Calculated properties

DFT-r2SCAN predicts that PbGe [F-43m] has an average volume per atom of 32 Å³ per atom.
DFT-PBEsol gives AuAg3Sn4 [P2/m] an average volume per atom of 22 Å³ per atom.
PET-OMat-S (machine-learned potential) predicts that Zr2CrSi6 [C222] has an average volume per atom of 15 Å³ per atom.
r²SCAN+D3(BJ) gives wurtzite GaSb an average volume per atom of 28 Å³ per atom.
rVV10 predicts that SnTiS2Se2 [P3m1] has an average volume per atom of 23 Å³ per atom.
SevenNet-0 (machine-learned potential) predicts that Ta2Nb2CN3 [P4/mmm] (at 8 GPa) has an average volume per atom of 11 Å³ per atom.
DFT-PBEsol gives Nd2CuO4 [I4/mmm] (+1.5% uniaxial strain along [100]) an average volume per atom of 13 Å³ per atom. In the lab, unstrained Nd2CuO4 (I4/mmm) shows a volume of 13.57 Å³/atom (293 K, diffraction).
DFT-PBEsol gives YGa2N3 [Cm] (at 2.5 GPa) an average volume per atom of 13 Å³ per atom.